At the MACE-MPA-0 (machine-learned potential) level, Cu1 La1 O1 Se1 [P4/nmm] shows a volume of 18.4 Å³/atom. When it is measured, the volume is 18.19 Å³/atom (diffraction).
At the LDA (VWN) level, In1 Pt1 Zn1 [Imma] (+1.2% [001] uniaxial strain) shows a density of states within about 0.2 eV of the Fermi level of 0.331 states/eV per atom.
According to CHGNet 0.3.0 (machine-learned potential), Ga3 N1 O3 [R-3m] (+1% [11-20] uniaxial strain) has an energy relative to the unstrained cell of 0.486 meV/atom and a uniaxial stress, positive in tension of 1.478 GPa.
According to GGA-PBE, Mo6GaAs [Pm-3] has a formation energy of -0.11 eV/atom.